First-principles data

Q: What does r2SCAN give for the Se_Cl defect in tetragonal Ag2ZnCl4 [I-4] (12.5% Se doping) (remark: doubtful: the cells may differ in a second way, such as a distortion that only some of them made, so their differences needn't come from the stated change)?
A: The largest spin moment on one atom is 0.440 μB.

Q: What does HSE06 give for the (11-20) surface of Fe2CoNi [R3m] (4.9 Å film)?
A: The largest spin moment on one atom is 3.323 μB.

Q: What does PBEsol give for the (100) surface of YbMn2Ge2 [I4/mmm] (3.9 Å film)?
A: The largest spin moment on one atom is 2.801 μB.

Task: estimate the r2SCAN+rVV10 result for monoclinic ScNiF5 [C2/c] (remark: not the ground state).
Answer: largest spin moment on one atom 1.764 μB

Task: estimate the r2SCAN result for huntite-type LaFe3B4O12 (remark: not the ground state).
Answer: largest spin moment on one atom 4.098 μB

Task: estimate the HSE12s result for the (11-20) face of hexagonal Li2NbVSe4 [P-6m2] (8.6 Å thick layer) (remark: doubtful).
Answer: largest spin moment on one atom 1.937 μB

Task: estimate the r2SCAN result for elpasolite-type K2LiFeF6 [Fm-3m].
Answer: largest spin moment on one atom 4.162 μB

Experiment gives NiWO4 (P2/c) an ordered moment of 2.25 μB (for Ni, by neutron diffraction, on a single crystal).
Q: What does r2SCAN give for wolframite NiWO4 (remark: not the ground state)?
A: The largest spin moment on one atom is 1.677 μB.

Task: estimate the r2SCAN result for Bi substituting for S (site 2 of 4) in SrB2S4 [Cc] (1 in 24) (remark: doubtful: the result may have an error that comes from the set-up or the analysis).
Answer: largest spin moment on one atom 0.197 μB

Q: What does r2SCAN give for the (100) surface of CsGdTe4 [P4/nbm] (6.8 Å film)?
A: The largest spin moment on one atom is 6.809 μB.

Q: What does HISS give for the (110) face of monoclinic MgMnBi2S4Br2 [C2/m] (11.1 Å thick layer) (remark: not the ground state)?
A: The largest spin moment on one atom is 4.613 μB.

Task: estimate the r2SCAN+rVV10 result for the neutral V_H defect in orthorhombic LiH2AsOF6 [Imma] (44-atom host supercell) (remark: doubtful: differences from other cells or methods may come from unequal k-meshes, smearings or other settings).
Answer: largest spin moment on one atom 0.420 μB

Task: estimate the HISS result for a thin film exposing the (110) face of ZrCu2In (around 9 angstroms thick, outermost copper swapped out for cobalt) (remark: doubtful).
Answer: largest spin moment on one atom 1.856 μB

In experiments on VMoO5 (P4/n), the ordered moment is 0.41 μB (for V, 2 K, neutron powder diffraction).
Q: What does HSE12 give for VMoO5 [P4/n]?
A: The largest spin moment on one atom is 0.752 μB.

Task: estimate the r2SCAN result for a 2D sheet of InCrS3.
Answer: largest spin moment on one atom 2.943 μB

Task: estimate the AM05+U result for orthorhombic Al2MnWO8 [Cmmm].
Answer: largest spin moment on one atom 3.056 μB